Computed values

[GGA-PBEsol] Mg3VO4 in Cmmm (remark: not the ground state): net spin moment = 0.37 μ_B/atom
[r2SCAN meta-GGA] CoCuNiSn in Pmmm: atomic volume = 12.8 A^3/atom
[r2SCAN meta-GGA] MgPbSe2Te2Zn2 in Cm: static dielectric constant κ = 20.2
[r2SCAN meta-GGA] AuBe5-type Ni5Zr in F-43m: theoretical band-gap energy = 0.00 eV [lab value: band gap 0 eV (AuBe5 type, a metal, no gap)]
[r2SCAN meta-GGA] LaNbO4 in I41/a: lowest zone-center optical phonon frequency (negative if imaginary) = 87.67 cm^-1
[DFT-LDA] Pd3Al in I4/mmm: atomic volume = 14.0 A^3/atom
[AM05] CuLaYZn in F-43m, on the lattice of LaYAgZn: DOS near EF (about ±0.2 eV) = 1.018 states/eV per atom, mean Fermi velocity ⟨vF⟩ = 3.082 10⁵ m/s
[HSE12+SOC] GeTi in P4/mmm (remark: doubtful): mean Fermi velocity ⟨vF⟩ = 5.275 10⁵ m/s
[r2SCAN meta-GGA] Ga in Cmcm, at 6 GPa: atomic volume = 16.8 A^3/atom [lab value: Ga (Cmcm) at ambient pressure: volume 18.68 Å³/atom (257 K, diffraction)]
[rigid-ion Morse (force field)] ordered Mg0.75Zn0.25O in P4/nmm: atomic volume = 9.4 A^3/atom
[HSE06 hybrid DFT] Ge2InO7Sc in C2: theoretical band-gap energy = 4.77 eV
[r2SCAN meta-GGA] CrSnO4 in P213: ΔHf = -1.70 eV/atom
[r2SCAN meta-GGA] Al2AsInSb2 in P3m1: density = 4.646 g/cm^3, mean nearest-neighbour distance = 2.634 Å, cell length a = 4.336 Å, c = 10.70 Å, mean Al-site bond distance (CN = 4) = 2.637 Å
[r2SCAN+rVV10] HfSe10Sn4 in P-3m1 (remark: without LO-TO splitting): maximum zone-center phonon frequency (no LO-TO splitting) = 262 cm^-1
[GGA-PBEsol] C2CuLa in Amm2 (remark: doubtful): c = 6.271 Å
[DFT-LDA] half-Heusler GePdZr in F-43m: ΔHf = -0.85 eV/atom
[GGA-PBEsol] AuGaHf4 in I422 (remark: without LO-TO splitting): maximum zone-center phonon frequency (no LO-TO splitting) = 245 cm^-1
[Stillinger-Weber (force field)] Hg5SSe2Te2 in R3m (remark: without LO-TO splitting): maximum zone-center phonon frequency (no LO-TO splitting) = 325 cm^-1
[GGA-PBEsol] HP-Bi2O3, +1.6% biaxial strain in the (10-10) plane, other dimensions held: static dielectric constant κ = 42.7 [lab value: unstrained Bi2O3 (P21/c): static permittivity 18.2 (298 K, at 2 MHz)]
[GGA-PBEsol] HfS4Sr2 in I4/mmm: C13 = 34.75 GPa, C33 = 127.3 GPa, C44 = 23.90 GPa, Poisson's ratio νH in the Hill approximation = 0.292, longitudinal acoustic velocity (polycrystalline average) = 4.890 km/s, polycrystalline shear wave velocity = 2.651 km/s
[GGA-PBEsol] AuPdSn4 in P4/mmm: basal-plane resistivity scaling figure of merit (ρ0λ) = 11.01 10⁻¹⁶ Ω m², ρ0 × λ (∥ c) = 10.70 10⁻¹⁶ Ω m², Poisson's ratio νH in the Hill approximation = 0.452, longitudinal acoustic velocity (polycrystalline average) = 3.255 km/s, polycrystalline shear wave velocity = 0.966 km/s, Debye temperature from elastic constants = 114.5 K
[GGA-PBEsol] AgSn2 in I4/mcm: atomic volume = 23.0 A^3/atom
[GGA-PBEsol] N4V3W in Pmm2: atomic volume = 8.8 A^3/atom
[SCAN] FeAlGe in P4/nmm: DOS near EF (about ±0.4 eV) = 0.571 states/eV per atom